Relaxed structures from a DFT study of P on O's site in Pb2ZrTiO6 (R3m)

They can include metastable forms and reference structures, such as a clean host or a free molecule. Learned potentials proposed many of the starting structures, and made any amorphous part.

A periodic cell (O35PPb12Ti6Zr6, charge +7), relaxed in r2SCAN with forces of up to 0.19 eV/Å left:
60
Lattice="5.7339 -6.621 -4.7477 -2.867 8.2762 -4.7477 5.7339 6.621 4.7477" pbc="T T T"
O 4.076 2.525 -7.619
Ti 2.917 1.701 -6.299
O 4.421 0.98 -5.291
O 2.755 3.314 -5.309
O 4.17 5.895 -5.314
O 5.823 -1.676 -5.218
O 1.289 5.72 -5.096
O 7.01 5.828 -5.141
Pb 0.219 3.366 -4.959
Pb 5.814 3.354 -4.913
Zr 5.484 -0.004 -3.97
Zr 8.671 4.896 -3.966
Zr 2.883 5.061 -3.874
O 4.051 9.134 -2.896
O 1.398 4.007 -2.797
O 4.338 3.965 -2.834
O 7.095 4.045 -2.765
O 8.599 6.652 -2.834
O 7.136 8.907 -2.781
O 4.313 -0.95 -2.668
Pb -0.04 6.486 -2.68
O 5.966 1.514 -2.63
Pb 6.126 6.54 -2.589
O 1.219 8.915 -2.603
Pb 5.73 -3.455 -2.536
Pb 2.737 1.697 -2.5
O 2.706 6.61 -2.542
Pb 8.253 2.178 -2.188
Ti 2.806 8.41 -1.813
Ti -0.067 3.174 -1.616
Ti 5.538 3.405 -1.48
Ti 8.575 -1.752 -1.4
Ti 2.913 -1.651 -1.421
O 8.28 0.054 -0.743
Pb 2.567 4.611 -0.603
Pb 5.715 0.163 -0.478
O 1.411 2.447 -0.524
O 4.31 2.395 -0.454
O 9.932 2.493 -0.537
O 5.636 4.966 -0.496
O 7.227 7.415 -0.514
O 2.626 9.807 -0.476
O 4.266 12.352 -0.542
O 2.732 -0.068 -0.423
O 7.14 2.648 -0.418
O 4.185 7.604 -0.265
Pb 0.185 -0.062 -0.15
Pb 8.676 4.746 -0.043
O 1.839 6.98 0.195
Zr 5.997 6.587 0.807
P 3.208 7.195 0.831
Zr 8.64 1.515 0.863
Zr 2.832 1.709 0.933
O 3.809 6.036 1.631
O 8.549 3.28 1.948
O 2.629 3.548 1.921
O 4.35 10.633 1.946
O 7.233 5.614 1.973
O 5.836 8.254 1.998
Pb 6.065 3.329 2.12

A periodic cell (O35PPb12Ti6Zr6, charge +6, atomic moments summing to 0.8 μB), relaxed in r2SCAN with forces of up to 0.25 eV/Å left:
60
Lattice="5.7339 -6.621 -4.7477 -2.867 8.2762 -4.7477 5.7339 6.621 4.7477" pbc="T T T"
O 4.057 2.548 -7.629
Ti 2.907 1.684 -6.313
O 4.409 0.951 -5.309
O 2.746 3.296 -5.299
O 4.217 5.866 -5.309
O 5.823 -1.69 -5.213
O 7.058 5.814 -5.214
O 1.289 5.71 -5.115
Pb 5.842 3.342 -4.875
Pb 0.215 3.35 -4.94
Zr 5.489 0.009 -3.981
Zr 8.667 4.921 -3.974
Zr 2.897 5.057 -3.905
O 8.566 6.683 -2.864
O 4.274 3.949 -2.799
O 1.391 4.015 -2.817
O 6.984 4.173 -2.79
O 4.083 9.105 -2.83
O 4.269 -0.949 -2.717
O 5.915 1.539 -2.678
Pb 0.012 6.461 -2.708
O 7.116 8.937 -2.747
Pb 5.736 -3.478 -2.568
Pb 6.086 6.524 -2.575
O 2.667 6.622 -2.58
O 1.241 8.959 -2.574
Pb 2.781 1.786 -2.54
Pb 8.361 2.291 -2.196
Ti 2.816 8.391 -1.778
Ti -0.045 3.221 -1.564
Ti 5.581 3.406 -1.47
Ti 8.602 -1.755 -1.426
Ti 2.906 -1.656 -1.416
O 8.336 0.027 -0.705
O 1.437 2.431 -0.56
Pb 2.627 4.612 -0.603
Pb 5.778 0.253 -0.485
O 4.27 2.38 -0.488
O 5.627 4.95 -0.47
O 7.228 7.383 -0.515
O 4.27 12.34 -0.529
O 2.719 -0.101 -0.392
O 10.055 2.509 -0.405
O 2.63 9.749 -0.385
O 6.995 2.554 -0.316
O 4.173 7.473 -0.333
Pb 0.189 -0.023 -0.175
Pb 8.672 4.768 0.002
O 1.827 6.927 0.173
Zr 5.982 6.611 0.824
P 3.198 7.177 0.825
Zr 8.645 1.517 0.85
Zr 2.846 1.694 0.919
O 3.805 5.985 1.605
O 8.523 3.291 1.938
O 2.619 3.537 1.894
Pb 6.065 3.331 2.042
O 7.198 5.606 1.988
O 5.77 8.272 1.983
O 4.36 10.704 1.987

A periodic cell (O77PPb26Ti13Zr13, atomic moments summing to 0.6 μB), relaxed in r2SCAN:
130
Lattice="11.4679 -3.3105 4.7477 8.6009 1.6552 -9.4954 2.867 8.2762 9.4954" pbc="T T T"
O 9.957 2.395 -7.598
Ti 8.528 1.666 -6.239
O 10.079 0.912 -5.269
O 15.824 0.898 -5.257
O 8.598 3.327 -5.33
O 7.279 0.778 -5.178
O 13.002 0.849 -5.177
Pb 11.352 3.372 -4.825
Zr 17.165 0.015 -3.876
Zr 11.4 0.054 -3.879
Zr 8.573 4.994 -3.915
O 18.698 -1.003 -2.857
O 7.105 4.078 -2.877
O 12.834 4.062 -2.922
O 12.962 -0.893 -2.829
O 15.733 -0.936 -2.822
O 11.564 1.72 -2.756
O 10.091 3.988 -2.825
O 17.378 1.626 -2.683
O 5.893 1.673 -2.689
Pb 14.122 1.821 -2.558
Pb 8.36 1.759 -2.471
Pb 11.255 6.713 -2.494
Ti 5.614 3.355 -1.553
Ti 14.257 -1.594 -1.531
Ti 11.398 3.345 -1.496
Ti 17.147 3.373 -1.532
O 2.902 0.033 -0.565
O 13.021 2.584 -0.581
O 18.793 2.608 -0.559
O 11.525 4.999 -0.58
O 14.405 -0.022 -0.545
O 8.674 0.054 -0.515
O 7.278 2.687 -0.455
O 17.231 4.961 -0.527
O 10.113 7.55 -0.527
O 15.989 2.377 -0.375
O 4.422 2.478 -0.435
O 10.195 2.467 -0.374
Pb 8.241 5.056 -0.413
O 13.048 7.412 -0.401
Pb 17.051 0.171 -0.193
Pb 14.153 5.115 -0.15
Pb 5.596 0.048 -0.111
Pb 11.271 0.035 -0.135
Zr 14.263 1.687 0.844
Zr 2.788 1.636 0.865
Zr 8.58 1.741 0.923
Zr 11.313 6.577 0.901
O 15.595 5.805 1.777
O 10.104 0.573 1.882
O 15.797 0.628 1.872
O 4.397 0.722 1.887
O 7.136 0.729 1.887
O 12.838 0.76 1.893
O 12.901 5.635 1.924
O 18.662 5.656 1.91
O 11.667 -1.651 2.025
O 3.076 3.32 1.997
O 14.476 3.347 1.969
Pb 16.961 3.437 2.046
O 20.214 3.355 1.967
P 7.163 5.535 2.047
O 9.94 5.697 1.997
O 11.6 8.291 1.978
Pb 8.258 8.358 2.138
Pb 14.122 -1.556 2.226
Pb 8.398 -1.507 2.204
Pb 5.456 3.202 2.168
Pb 14.073 8.3 2.212
O 8.958 3.107 2.346
Pb 11.377 3.27 2.263
Ti 11.403 -0.014 3.244
Ti 14.226 5.019 3.219
Ti 19.983 5.017 3.233
Ti 5.681 0.014 3.252
Ti 8.841 4.864 3.55
O 17.134 1.757 4.035
O 15.908 4.43 3.988
O 5.793 1.706 4.146
O 13 -0.719 4.229
O 11.483 1.648 4.182
O 4.514 4.29 4.156
O 20.068 6.606 4.221
O 14.326 6.67 4.173
O 10.143 -0.887 4.301
O 18.729 4.094 4.26
O 10.481 4.275 4.252
O 1.664 4.041 4.355
O 13.173 4.028 4.396
O 8.843 6.499 4.477
Pb 14.134 1.625 4.611
Pb 8.499 1.677 4.606
O 7.58 3.981 4.632
Pb 5.617 6.767 4.581
Pb 17.06 6.755 4.62
Pb 22.773 6.57 4.677
Pb 11.358 6.733 4.676
Zr 16.906 3.465 5.429
Zr 5.727 3.363 5.612
Zr 8.559 8.325 5.613
Zr 11.506 3.302 5.736
O 15.546 2.534 6.529
O 9.911 2.427 6.6
O 17.217 5.109 6.571
O 7.12 7.36 6.636
O 7.143 2.212 6.743
O 12.918 2.184 6.715
O 4.365 7.293 6.671
O 10.145 7.38 6.736
O 12.875 7.375 6.693
O 5.895 4.975 6.803
O 11.641 4.976 6.843
Pb 8.412 5.166 6.95
Pb 11.269 0.031 6.98
Pb 14.158 5.139 7.032
Ti 14.329 1.679 8.011
Ti 5.673 6.653 7.995
Ti 11.417 6.689 8.034
O 14.351 3.313 8.945
O 18.663 5.701 8.914
O 15.877 5.728 9.012
O 13.019 5.945 9.026
O 7.278 5.964 8.972
O 10.182 5.798 9.115
Pb 11.309 3.392 9.411
Zr 8.527 5.02 10.355
Zr 14.289 4.976 10.391
O 12.81 4.079 11.387
O 8.714 6.676 11.506

A periodic cell (O77PPb26Ti13Zr13, charge +2, atomic moments summing to 0.6 μB), relaxed in r2SCAN:
130
Lattice="11.4679 -3.3105 4.7477 8.6009 1.6552 -9.4954 2.867 8.2762 9.4954" pbc="T T T"
O 9.959 2.362 -7.529
Ti 8.51 1.704 -6.25
O 15.719 0.719 -5.27
O 10.015 0.761 -5.261
O 7.236 0.746 -5.235
O 12.974 0.748 -5.249
O 8.63 3.24 -5.218
Pb 11.405 3.471 -4.806
Zr 17.131 0.043 -3.916
Zr 11.437 0.086 -3.876
O 13.006 -1.004 -2.9
O 15.76 -1.044 -2.823
O 18.69 -0.94 -2.831
O 17.28 1.672 -2.767
O 5.859 1.801 -2.845
O 11.558 1.759 -2.808
O 7.223 4.096 -2.81
O 10.16 4.127 -2.834
O 12.915 4.056 -2.827
Pb 8.333 1.844 -2.619
Pb 14.166 1.959 -2.588
Pb 11.255 6.759 -2.505
Ti 14.29 -1.586 -1.552
Ti 5.599 3.317 -1.554
Ti 11.383 3.346 -1.497
Ti 17.135 3.381 -1.521
Pb 8.323 5.159 -0.857
O 7.155 2.482 -0.564
O 12.935 2.497 -0.568
O 18.658 2.463 -0.573
O 14.386 -0.074 -0.53
O 15.884 2.411 -0.46
O 4.32 2.459 -0.521
O 10.094 2.479 -0.469
O 11.569 4.943 -0.485
O 10.022 7.392 -0.505
O 12.912 7.437 -0.524
O 2.957 -0.054 -0.45
O 17.294 4.914 -0.445
O 8.734 -0.051 -0.334
Pb 5.419 0.001 -0.223
Pb 17.044 0.174 -0.183
Pb 14.067 5.156 -0.247
Pb 11.274 0.143 -0.092
Zr 20.048 1.727 0.702
Zr 2.703 1.613 0.84
Zr 8.484 1.7 0.797
Zr 14.262 1.697 0.817
Zr 11.294 6.567 0.923
Zr 17.099 6.666 0.867
O 15.848 0.737 1.83
O 8.325 3.622 1.817
P 7.48 5.017 1.809
O 13.046 5.801 1.844
O 11.484 -1.505 1.867
O 4.385 0.814 1.926
O 12.878 0.761 1.935
O 2.904 3.381 1.852
O 14.399 3.382 1.921
O 18.783 5.806 1.9
O 11.554 8.32 1.903
O 7.2 0.775 2.036
O 10.134 0.98 1.994
O 20.15 3.346 1.961
Pb 16.859 3.437 2.037
O 15.786 5.707 2.019
Pb 8.301 -1.468 2.137
Pb 5.268 3.225 2.121
Pb 8.336 8.484 2.123
Pb 14.074 -1.514 2.176
Pb 14.026 8.326 2.188
Pb 11.493 3.29 2.279
O 10.15 5.654 2.278
Ti 11.356 0.024 3.242
Ti 5.656 0.069 3.227
Ti 14.223 5.049 3.215
Ti 19.977 5.042 3.209
Ti 8.873 4.994 3.666
O 17.179 1.674 4.057
O 12.908 -0.895 4.152
O 10.114 3.684 4.167
O 4.333 4.06 4.169
O 12.874 4.128 4.176
O 18.673 4.078 4.198
O 15.685 4.168 4.207
O 14.332 6.606 4.238
O 10.067 -0.833 4.273
O 11.682 1.521 4.341
O 5.773 1.598 4.287
O 20.155 6.529 4.311
Pb 5.51 6.881 4.334
O 7.438 4.039 4.509
Pb 17.015 6.844 4.477
Pb 14.113 1.585 4.586
Pb 8.473 1.767 4.633
O 8.859 6.493 4.649
Pb 22.715 6.542 4.671
Pb 11.448 6.901 4.668
Zr 16.995 3.345 5.407
Zr 5.712 3.428 5.575
Zr 8.528 8.362 5.635
Zr 11.491 3.364 5.692
O 7.206 2.345 6.722
O 10.02 2.346 6.687
O 15.785 2.357 6.693
O 13.039 2.455 6.685
O 11.461 5.084 6.687
O 4.442 7.494 6.655
O 17.391 4.785 6.779
O 5.825 5.043 6.762
O 7.247 7.387 6.847
O 12.95 7.354 6.759
O 10.224 7.594 6.786
Pb 11.191 0.136 6.852
Pb 8.341 5.173 6.997
Pb 14.184 5.217 6.974
Ti 5.603 6.669 7.936
Ti 14.303 1.733 7.972
Ti 11.392 6.705 7.991
O 15.822 5.707 8.93
O 13.019 0.774 8.972
O 14.482 3.256 9.03
O 12.906 5.717 8.954
O 18.637 5.719 8.981
O 7.152 5.801 9.031
O 10.108 5.777 9.021
Pb 11.275 3.539 9.326
Zr 14.253 5.015 10.371
O 8.702 6.727 11.411
O 12.919 4.005 11.472

A periodic cell (O77PPb26Ti13Zr13, charge +5), relaxed in r2SCAN:
130
Lattice="11.4679 -3.3105 4.7477 8.6009 1.6552 -9.4954 2.867 8.2762 9.4954" pbc="T T T"
O 9.945 2.418 -7.623
Ti 8.671 1.623 -6.251
O 7.215 0.815 -5.273
O 10.063 0.847 -5.277
O 12.964 0.794 -5.316
O 15.812 0.82 -5.314
O 8.569 3.297 -5.328
Pb 11.595 3.315 -4.764
Zr 8.655 4.93 -3.991
Zr 11.57 -0.014 -3.898
Zr 17.273 0.001 -3.863
O 12.979 -1.04 -2.907
O 15.681 -0.815 -2.856
O 11.478 1.746 -2.854
O 17.23 1.755 -2.874
O 12.867 4.108 -2.851
O 7.085 4.171 -2.861
O 18.708 -0.943 -2.841
O 10.097 4.095 -2.83
O 5.957 1.721 -2.709
Pb 8.885 1.585 -2.596
Pb 14.522 1.634 -2.487
Pb 11.787 6.681 -2.53
Ti 5.602 3.36 -1.665
Ti 14.429 -1.699 -1.494
Ti 11.558 3.273 -1.503
Ti 17.264 3.341 -1.507
Pb 9.057 5.295 -0.827
O 8.509 0.035 -0.622
O 14.234 0.016 -0.617
O 4.331 2.481 -0.578
O 10.037 2.465 -0.585
O 15.791 2.473 -0.6
O 18.637 2.478 -0.552
O 11.404 4.962 -0.563
O 10.052 7.42 -0.579
O 2.873 -0.025 -0.548
O 12.913 2.52 -0.513
O 17.218 4.956 -0.539
O 12.954 7.395 -0.521
O 7.145 2.915 -0.183
Pb 11.729 -0.104 -0.122
Pb 17.374 -0.055 -0.15
Pb 14.396 5.001 -0.061
Pb 5.774 -0.034 -0.042
Zr 8.769 1.455 0.8
Zr 2.861 1.596 0.839
Zr 14.4 1.667 0.819
P 7.327 4.041 0.886
Zr 11.449 6.579 0.924
Zr 17.23 6.606 0.897
O 15.843 0.625 1.788
O 7.155 0.75 1.849
O 8.446 3.464 1.812
O 11.574 -1.557 1.895
O 10.139 0.725 1.941
O 4.426 0.822 1.891
O 12.839 0.838 1.874
O 20.058 3.328 1.937
O 2.97 3.363 1.889
O 14.338 3.37 1.917
O 12.934 5.652 1.887
O 18.703 5.666 1.924
O 9.773 5.825 1.905
O 15.64 5.791 1.876
O 11.489 8.338 1.905
Pb 17.467 3.273 2.149
Pb 11.772 3.212 2.235
Pb 14.327 -1.749 2.263
Pb 8.718 -1.625 2.305
Pb 8.718 8.349 2.293
Pb 14.42 8.272 2.287
Pb 5.291 3.152 2.405
Ti 5.832 -0.03 3.22
Ti 14.339 4.995 3.223
Ti 20.095 5.039 3.233
Ti 11.538 -0.008 3.255
Ti 8.778 5.018 3.404
O 17.023 1.718 4.056
O 7.146 4.283 4.095
O 10.089 -0.855 4.195
O 12.961 -0.806 4.198
O 5.719 1.646 4.185
O 11.512 1.645 4.198
O 18.719 4.044 4.208
O 4.259 4.081 4.227
O 12.927 4.122 4.169
O 14.245 6.647 4.152
O 20.065 6.609 4.211
O 8.499 6.677 4.175
O 10.047 4.169 4.318
O 15.761 4.282 4.299
Pb 8.732 1.623 4.715
Pb 14.383 1.553 4.661
Pb 5.864 6.618 4.671
Pb 11.606 6.657 4.704
Pb 17.298 6.673 4.702
Zr 17.09 3.389 5.448
Zr 5.845 3.311 5.602
Zr 11.571 3.302 5.638
Zr 8.677 8.304 5.688
O 13.086 2.39 6.615
O 7.344 2.453 6.593
O 5.726 5.053 6.64
O 10.112 7.253 6.622
O 7.092 7.428 6.641
O 12.822 7.484 6.626
O 10.055 2.394 6.656
O 15.834 2.383 6.68
O 11.618 5.039 6.68
O 17.414 4.951 6.71
O 4.37 7.358 6.686
Pb 11.533 0.033 6.992
Pb 8.684 5.008 7.066
Pb 14.396 5.04 7.056
Ti 14.339 1.727 7.996
Ti 5.792 6.604 8.013
Ti 11.506 6.573 7.978
O 12.896 0.849 8.884
O 7.231 5.797 8.926
O 12.955 5.846 8.948
O 14.325 3.311 8.961
O 10.11 5.736 8.967
O 15.816 5.794 8.958
O 18.704 5.923 9.032
Pb 11.53 3.358 9.429
Pb 2.914 8.213 9.457
Zr 14.38 4.962 10.391
O 12.792 4.123 11.376
O 8.604 6.722 11.373

A periodic cell (O77PPb26Ti13Zr13, charge +4, atomic moments summing to 0.7 μB), relaxed in r2SCAN:
130
Lattice="11.4679 -3.3105 4.7477 8.6009 1.6552 -9.4954 2.867 8.2762 9.4954" pbc="T T T"
O 9.924 2.423 -7.633
Ti 8.66 1.627 -6.254
O 7.21 0.817 -5.272
O 12.965 0.755 -5.312
O 15.803 0.796 -5.329
O 10.065 0.856 -5.286
O 8.568 3.306 -5.339
Pb 11.574 3.315 -4.759
Zr 8.647 4.935 -3.987
Zr 11.563 -0.019 -3.893
Zr 17.255 0.003 -3.867
O 12.971 -1.056 -2.904
O 15.67 -0.827 -2.865
O 11.495 1.733 -2.852
O 17.183 1.764 -2.887
O 10.138 4.082 -2.9
O 7.084 4.183 -2.859
O 18.693 -0.936 -2.842
O 12.878 4.097 -2.843
O 5.947 1.729 -2.703
Pb 8.874 1.589 -2.585
Pb 14.494 1.654 -2.487
Pb 11.779 6.689 -2.532
Ti 5.603 3.359 -1.638
Ti 14.407 -1.691 -1.493
Ti 11.562 3.29 -1.508
Ti 17.256 3.339 -1.511
Pb 9.048 5.284 -0.826
O 2.855 -0.011 -0.56
O 14.23 0.01 -0.612
O 8.49 0.075 -0.614
O 4.309 2.494 -0.567
O 10.027 2.494 -0.598
O 15.778 2.481 -0.597
O 18.612 2.455 -0.564
O 11.461 4.959 -0.557
O 10.055 7.466 -0.57
O 12.906 2.505 -0.516
O 17.232 4.959 -0.542
O 12.943 7.416 -0.519
O 7.118 2.966 -0.165
Pb 11.682 -0.066 -0.111
Pb 17.358 -0.033 -0.139
Pb 14.364 5 -0.052
Pb 5.767 -0.047 -0.033
Zr 8.722 1.524 0.812
Zr 2.849 1.605 0.845
Zr 14.395 1.665 0.823
P 7.319 4.158 0.89
Zr 11.443 6.588 0.922
Zr 17.221 6.602 0.895
O 15.841 0.629 1.794
O 8.435 3.501 1.838
O 11.55 -1.533 1.878
O 4.369 0.755 1.903
O 7.125 0.763 1.855
O 10.117 0.776 1.926
O 12.824 0.848 1.871
O 2.864 3.376 1.883
O 14.322 3.371 1.915
O 20.036 3.386 1.858
O 12.933 5.664 1.889
O 18.696 5.709 1.935
O 9.78 5.837 1.908
O 15.639 5.783 1.887
O 11.484 8.347 1.905
Pb 11.756 3.218 2.233
Pb 17.453 3.291 2.154
Pb 14.304 -1.725 2.274
Pb 8.667 -1.622 2.293
Pb 14.416 8.294 2.285
Pb 8.693 8.355 2.294
Pb 5.299 3.151 2.392
Ti 5.812 -0.024 3.233
Ti 11.509 0.002 3.248
Ti 14.335 4.996 3.233
Ti 20.099 5.045 3.226
Ti 8.759 5.011 3.391
O 17 1.732 4.039
O 7.123 4.288 4.115
O 10.062 -0.831 4.187
O 12.933 -0.811 4.179
O 5.739 1.603 4.239
O 11.504 1.655 4.197
O 18.712 4.039 4.181
O 12.911 4.126 4.166
O 14.228 6.636 4.166
O 20.059 6.619 4.205
O 8.477 6.679 4.163
O 4.215 4.111 4.269
O 10.026 4.179 4.316
O 15.752 4.269 4.311
Pb 8.71 1.622 4.713
Pb 14.348 1.574 4.67
Pb 5.852 6.625 4.67
Pb 11.59 6.664 4.706
Pb 17.291 6.662 4.694
Zr 17.096 3.364 5.458
Zr 5.835 3.316 5.598
Zr 11.551 3.314 5.642
Zr 8.659 8.315 5.683
O 13.073 2.439 6.614
O 7.337 2.483 6.607
O 5.703 5.059 6.648
O 10.099 7.275 6.615
O 7.078 7.429 6.635
O 12.799 7.51 6.624
O 10.039 2.395 6.651
O 15.804 2.373 6.678
O 17.42 4.925 6.713
O 11.596 5.062 6.677
O 4.349 7.371 6.683
Pb 11.558 0.016 6.984
Pb 8.667 5.006 7.069
Pb 14.368 5.021 7.055
Ti 14.334 1.721 8.002
Ti 5.779 6.613 8.011
Ti 11.485 6.597 7.985
O 12.855 0.879 8.871
O 7.213 5.801 8.925
O 12.945 5.885 8.94
O 14.291 3.327 8.956
O 10.083 5.78 8.963
O 15.812 5.782 8.954
O 18.697 5.927 9.026
Pb 11.528 3.319 9.432
Pb 2.896 8.207 9.447
Zr 14.363 4.978 10.382
O 12.783 4.141 11.37
O 8.613 6.715 11.365

A periodic cell (O77PPb26Ti13Zr13, charge +7), relaxed in r2SCAN:
130
Lattice="11.4679 -3.3105 4.7477 8.6009 1.6552 -9.4954 2.867 8.2762 9.4954" pbc="T T T"
O 9.831 2.529 -7.616
Ti 8.665 1.638 -6.24
O 12.931 0.742 -5.309
O 7.133 0.82 -5.304
O 15.754 0.87 -5.281
O 8.536 3.332 -5.319
O 10.024 0.904 -5.229
Pb 11.447 3.32 -4.765
Zr 17.233 0.034 -3.961
Zr 11.483 0.027 -3.858
Zr 8.618 5.04 -3.891
O 12.977 -0.959 -2.868
O 17.252 1.773 -2.874
O 18.578 -1.025 -2.835
O 15.717 -0.868 -2.831
O 5.771 1.738 -2.817
O 11.556 1.776 -2.836
O 10.056 4.064 -2.836
O 7.083 4.168 -2.814
O 12.762 4.225 -2.826
Pb 11.712 6.484 -2.605
Pb 8.625 1.529 -2.469
Pb 14.401 1.671 -2.445
Ti 14.185 -1.617 -1.528
Ti 5.682 3.28 -1.466
Ti 11.513 3.317 -1.487
Ti 17.239 3.299 -1.514
Pb 8.612 4.57 -0.674
O 2.772 0.023 -0.552
O 14.223 0.022 -0.569
O 15.754 2.498 -0.557
O 11.346 5.007 -0.557
O 12.9 7.448 -0.558
O 15.801 -2.316 -0.501
O 8.523 0.001 -0.491
O 4.298 2.49 -0.503
O 7.183 2.536 -0.546
O 10.025 2.482 -0.541
O 12.917 2.579 -0.514
O 18.604 2.567 -0.488
O 17.043 4.976 -0.544
O 9.878 7.614 -0.288
Pb 14.527 4.799 -0.156
Pb 5.764 -0.024 -0.045
Pb 17.298 -0.001 0.016
Pb 11.367 0.051 -0.049
Zr 11.724 6.594 0.815
P 8.904 7.234 0.83
Zr 2.859 1.617 0.887
Zr 14.332 1.599 0.858
Zr 8.565 1.785 0.946
Zr 17.171 6.616 0.868
O 9.557 6.091 1.621
O 11.523 -1.495 1.877
O 4.368 0.785 1.919
O 7.068 0.844 1.931
O 10.026 0.774 1.918
O 15.871 0.81 1.919
O 12.742 0.946 1.929
O 2.865 3.399 1.916
O 14.453 3.406 1.873
O 8.478 3.63 1.862
O 15.536 5.918 1.867
O 11.582 8.329 1.901
O 12.865 5.598 2.002
Pb 17.103 3.072 2.127
O 20.07 3.39 2.097
O 18.451 5.589 2.089
Pb 8.587 -1.394 2.195
Pb 11.657 3.173 2.244
Pb 14.326 -1.774 2.287
Pb 5.59 3.182 2.268
Pb 14.45 8.209 2.285
Ti 20.039 5.177 2.883
Ti 11.475 -0.016 3.244
Ti 14.315 4.991 3.223
Ti 5.711 0.02 3.263
Ti 8.617 4.913 3.354
O 8.376 6.679 4.044
O 10.048 -0.87 4.181
O 12.927 -0.72 4.214
O 5.646 1.67 4.205
O 11.398 1.66 4.211
O 17.203 1.686 4.234
O 12.973 4.042 4.189
O 7.107 4.224 4.165
O 10.047 4.282 4.225
O 15.873 4.298 4.175
O 19.873 6.546 4.214
O 14.2 6.623 4.207
O 4.22 4.162 4.274
Pb 5.781 6.655 4.63
Pb 17.28 6.748 4.595
Pb 14.213 1.489 4.654
Pb 8.634 1.625 4.739
Pb 11.573 6.643 4.69
O 19.021 3.634 4.953
Zr 16.932 3.391 5.548
Zr 5.762 3.318 5.606
Zr 11.501 3.297 5.589
Zr 8.617 8.239 5.67
O 7.218 2.408 6.624
O 6.997 7.486 6.616
O 12.952 2.418 6.665
O 9.924 2.565 6.694
O 11.609 5.042 6.668
O 17.377 4.979 6.724
O 5.683 5.079 6.653
O 10.091 7.329 6.661
O 4.319 7.411 6.667
O 12.786 7.493 6.659
O 15.733 2.426 6.753
Pb 11.549 -0.073 7.045
Pb 14.174 5.027 7.012
Pb 8.669 4.892 7.067
Pb 19.905 5.621 7.303
Ti 14.356 1.669 8.004
Ti 5.782 6.623 7.96
Ti 11.447 6.644 8.039
O 12.849 0.882 8.949
O 14.164 3.344 8.943
O 7.201 5.896 8.925
O 12.947 5.882 8.919
O 10.087 5.688 8.969
O 15.796 5.752 8.971
Pb 11.644 3.295 9.058
Pb 2.947 8.235 9.465
Zr 14.374 5.011 10.36
O 12.669 4.253 11.298
O 8.64 6.733 11.373

A periodic cell (O77PPb26Ti13Zr13, charge +6, atomic moments summing to 0.8 μB), relaxed in r2SCAN:
130
Lattice="11.4679 -3.3105 4.7477 8.6009 1.6552 -9.4954 2.867 8.2762 9.4954" pbc="T T T"
O 9.904 2.472 -7.622
Ti 8.677 1.647 -6.226
O 12.95 0.757 -5.303
O 10.076 0.877 -5.281
O 15.785 0.864 -5.321
O 8.617 3.331 -5.323
O 7.244 0.852 -5.181
Pb 11.459 3.326 -4.788
Zr 17.24 0.01 -3.963
Zr 11.499 0.032 -3.865
Zr 8.639 5.057 -3.918
O 12.934 -0.985 -2.867
O 17.199 1.775 -2.907
O 7.09 4.144 -2.858
O 18.68 -0.902 -2.84
O 15.646 -0.753 -2.824
O 5.719 1.721 -2.808
O 11.501 1.777 -2.845
O 10.065 4.094 -2.846
O 12.774 4.203 -2.85
Pb 11.744 6.48 -2.612
Pb 8.671 1.542 -2.497
Pb 14.506 1.632 -2.482
Ti 14.219 -1.62 -1.489
Ti 5.7 3.285 -1.482
Ti 11.547 3.31 -1.509
Ti 17.264 3.313 -1.535
Pb 8.656 4.561 -0.695
O 2.854 0.006 -0.562
O 14.187 0.022 -0.561
O 7.186 2.528 -0.566
O 10.031 2.487 -0.555
O 15.757 2.481 -0.576
O 11.392 4.995 -0.573
O 12.904 7.461 -0.553
O 8.543 -0.005 -0.504
O 4.299 2.509 -0.521
O 18.593 2.477 -0.533
O 12.899 2.561 -0.507
O 17.082 4.943 -0.518
O 9.898 7.505 -0.407
Pb 14.553 4.813 -0.179
Pb 5.777 -0.024 -0.056
Pb 11.419 0.07 -0.06
Pb 17.32 0.029 0.005
Pb 11.528 9.886 0.002
Zr 14.343 1.615 0.846
Zr 11.716 6.586 0.803
P 8.914 7.219 0.761
Zr 2.874 1.612 0.867
Zr 8.581 1.782 0.921
Zr 17.184 6.612 0.879
O 9.557 6.033 1.541
O 8.461 3.61 1.85
O 15.538 5.893 1.848
O 11.481 -1.494 1.861
O 4.395 0.809 1.916
O 7.08 0.827 1.898
O 10.028 0.785 1.913
O 15.879 0.803 1.888
O 12.751 0.924 1.915
O 2.868 3.398 1.894
O 14.432 3.408 1.861
O 11.51 8.322 1.887
O 20.006 3.403 2.042
O 12.857 5.617 2.013
Pb 17.139 3.093 2.114
O 18.443 5.618 2.142
Pb 14.418 -1.777 2.246
Pb 8.643 -1.366 2.176
Pb 11.683 3.184 2.232
Pb 5.613 3.166 2.262
Pb 14.455 8.247 2.29
Ti 20.048 5.168 2.887
Ti 5.739 0.006 3.25
Ti 11.499 -0.019 3.241
Ti 14.325 5.005 3.208
Ti 8.633 4.91 3.328
O 8.439 6.674 4.038
O 10.036 -0.845 4.166
O 12.921 -0.739 4.216
O 5.7 1.664 4.192
O 11.412 1.655 4.198
O 17.195 1.682 4.197
O 12.978 4.043 4.178
O 4.23 4.126 4.247
O 7.121 4.242 4.159
O 10.058 4.263 4.194
O 15.884 4.281 4.151
O 14.232 6.618 4.199
O 19.934 6.509 4.268
Pb 5.808 6.678 4.642
Pb 14.236 1.485 4.653
Pb 8.661 1.609 4.716
Pb 11.566 6.653 4.686
Pb 17.262 6.72 4.656
O 19.021 3.598 4.868
Zr 16.956 3.382 5.523
Zr 5.785 3.314 5.593
Zr 11.522 3.301 5.58
Zr 8.629 8.246 5.655
O 7.235 2.434 6.633
O 5.648 5.067 6.645
O 7.049 7.409 6.629
O 12.776 7.48 6.64
O 12.964 2.416 6.657
O 15.751 2.421 6.731
O 9.945 2.52 6.676
O 11.552 5.033 6.659
O 17.352 5.005 6.67
O 10.069 7.308 6.675
O 4.365 7.44 6.651
Pb 11.55 -0.088 7.023
Pb 14.25 5.074 7.008
Pb 8.703 4.939 7.059
Pb 19.949 5.631 7.334
Ti 14.375 1.663 7.989
Ti 5.798 6.618 7.967
Ti 11.45 6.645 8.026
O 12.864 0.88 8.932
O 7.201 5.835 8.914
O 12.909 5.813 8.904
O 15.714 5.767 8.916
O 14.196 3.32 8.955
Pb 11.712 3.356 9.02
O 10.076 5.697 8.976
O 18.486 5.877 9.124
Zr 14.39 5.012 10.364
O 12.677 4.24 11.295
O 8.6 6.74 11.357
